trigonal TaSiC2 (P3m1, No. 156), (10-10) biaxial strain, ε = -0.5%
functional: DFT (PBE)
lattice constant c: 22.04 Å
density: 7.843 g/cm³
mean distance to the nearest neighbour: 1.967 Å
shortest distance from C to its first shell of neighbours: 1.920 Å
longest distance from C to its first shell of neighbours: 2.174 Å
strain normal to the (10-10) plane: 0.310 %

trigonal Sn4C3Ge (P3m1, No. 156), -1.5% uniaxial deformation along [0001]
functional: rev-vdW-DF2
volume: 18.9 Å³ per atom

tetragonal PbSi2N4 (I-42d, No. 122)
functional: r2SCAN0
calculated smallest direct gap: 3.185 eV

tetragonal In2CuCo (P4/mmm, No. 123)
functional: DFT (PBEsol)
remark: not the ground state
Drude plasma energy (along c): 5.365 eV
resistivity times mean free path, ρλ (mean over directions): 12.57 10⁻¹⁶ Ω m²
resistivity times mean free path, ρλ (in the basal plane): 12.41 10⁻¹⁶ Ω m²
resistivity times mean free path, ρλ (along c): 12.91 10⁻¹⁶ Ω m²

MgGeN2 (P3m1)
functional: DFT (PBE)
volume: 12.3 Å³ per atom

monoclinic ordered Zr0.5Ti0.5O2 (C2, No. 5)
functional: DFT (PBEsol)
formation energy: -3.12 eV per atom
experiment: ZrTiO4 (Pbcn): formation enthalpy = -2024.1 kJ/mol, or -3.4964 eV/atom (298 K)

trigonal Al6SbAs5 (P3m1, No. 156)
functional: PET-OMat-S (machine-learned potential)
formation energy: -0.40 eV per atom

Nb (Im-3m)
functional: CHGNet 0.3.0 (machine-learned potential)
volume: 18.5 Å³ per atom
experiment: volume = 17.98 Å³/atom (diffraction)

trigonal ZnHgCd2S4 (P3m1, No. 156), (0001) biaxial strain, ε = -1.6%
functional: DFT (r2SCAN)
volume: 23.6 Å³ per atom

VTiP2S6, nanosheet, isotropic in-plane strain of -1.6%
functional: DFT (LDA)
work function: 4.46 eV

rhombohedral ZnMgGe2O6 (R3, No. 146), (0001) biaxial strain, ε = +3%
functional: HSE06@PBE
calculated band gap: 4.25 eV

LaLuO3 (P3m1)
functional: DFT (PBE)
calculated band gap: 4.11 eV
experiment: LaLuO3 (perovskite, Pnma): optical gap = 5.6 eV

monoclinic RuSrO3 (C2/m, No. 12), (100) biaxial strain, ε = -1%
functional: DFT (PBE)
longest distance from Ru to its first shell of neighbours: 2.025 Å
strain normal to the (100) plane: 1.695 %

rhombohedral NiRuSi4 (R-3m, No. 166), pressure: 7.5 GPa
functional: DFT (PBEsol)
lattice constant a: 3.802 Å
lattice constant c: 19.19 Å
density: 5.643 g/cm³
mean distance to the nearest neighbour: 2.317 Å
shortest distance from Si to its first shell of neighbours: 2.290 Å
longest distance from Si to its first shell of neighbours: 2.849 Å

AlSc2N3 (C2/m)
functional: DFT (r2SCAN)
volume: 10.4 Å³ per atom

cubic NiVSi (F-43m, No. 216), (111) biaxial strain, ε = +4.5%
functional: DFT (PBEsol)
lattice constant a: 5.527 Å
density: 5.438 g/cm³
mean distance to the nearest neighbour: 2.320 Å
shortest distance from V to its first shell of neighbours: 2.320 Å
longest distance from V to its first shell of neighbours: 2.418 Å
strain normal to the (111) plane: -3.232 %

In2NSb (R3m)
functional: DFT (r2SCAN)
density of states within about 0.2 eV of the Fermi level: 0.305 states/eV per atom

tetragonal NbBiK2S6 (P4/m, No. 83), pressure: 6 GPa
functional: AM05
remark: doubtful
density of states within about 0.2 eV of the Fermi level: 0.124 states/eV per atom

B2 LaMg (Pm-3m), -1% biaxial strain in the (110) plane
functional: DFT (PBEsol)
volume: 30.5 Å³ per atom
experiment: unstrained LaMg (Pm-3m): volume = 31.29 Å³/atom (diffraction)

Cd2TeSe (P4/mmm)
functional: rev-vdW-DF2
density: 6.964 g/cm³
mean distance to the nearest neighbour: 2.946 Å
lattice constant a: 4.167 Å
lattice constant c: 5.925 Å
mean distance from the Cd site to its 6 nearest neighbours: 2.952 Å

zinc blende GaSb, constrained to the GaBi lattice
functional: DFT (PBEsol)
longitudinal speed of sound in a polycrystal: 3.625 km/s
transverse speed of sound in a polycrystal: 2.318 km/s
elastic Debye temperature: 239.6 K
experiment: unstrained GaSb (F-43m): longitudinal speed of sound = 4.26 km/s (298 K), transverse speed of sound = 2.52 km/s, Debye temperature = 266 K

rhombohedral ZrFe2PbO6 (R3, No. 146)
functional: DFT (PBEsol)
largest spin moment on one atom: 3.658 μB

SiGe (Pmma), +1% biaxial strain in the (001) plane, other dimensions held
functional: PET-OMat-S (machine-learned potential)
remark: without LO-TO splitting
highest zone-center phonon frequency: 458 cm⁻¹
experiment: Si0.5Ge0.5 (diamond-type random alloy, Fd-3m): highest zone-centre phonon = 490 cm⁻¹ (film, 300 K, Raman scattering)

trigonal ordered In0.5Al0.5Sb (P3m1, No. 156), constrained to the InGaSb2 lattice
functional: DFT (PBE)
calculated smallest direct gap: 0.163 eV

orthorhombic ordered Sb2Se1.5Te1.5 (Pmn2_1, No. 31)
functional: DFT (LDA)
remark: doubtful: the gap is so narrow that the bands may be inverted
hole mass (harmonic mean over directions): 0.688 m_e

trigonal ordered Ga0.5Al0.5P (P3m1, No. 156)
functional: DFT (PBEsol)
lowest optical phonon at the zone centre (negative if imaginary): 65.67 cm⁻¹

tetragonal TlInTe2 (I4/mcm)
functional: DFT (PBEsol)
remark: doubtful: the gap is so narrow that the bands may be crossed or inverted
calculated band gap: 0.10 eV
experiment: band gap = 0.86 eV (indirect)

orthorhombic ordered Ge0.4Si0.6 (Imm2, No. 44)
functional: DFT (PBE)
lattice constant a: 3.941 Å
lattice constant b: 3.943 Å
lattice constant c: 27.86 Å
density: 3.522 g/cm³
mean distance to the nearest neighbour: 2.404 Å

thortveitite-type Lu2Si2O7
functional: DFT (PBE)
lowest optical phonon at the zone centre (negative if imaginary): 87.69 cm⁻¹

L12 Pd3V
functional: DFT (PBE)
remark: not the ground state
density: 10.39 g/cm³
mean distance to the nearest neighbour: 2.756 Å
lattice constant a: 3.897 Å
mean distance from the Pd site to its 12 nearest neighbours: 2.756 Å

triclinic BiLi2AsF12 (P-1, No. 2), (001) biaxial strain, ε = -0.8%
functional: B3LYP
calculated band gap: 5.06 eV

Ga3PAs2 (Cmc21), on the lattice of Al3PAs2
functional: DFT (r2SCAN)
calculated band gap: 1.24 eV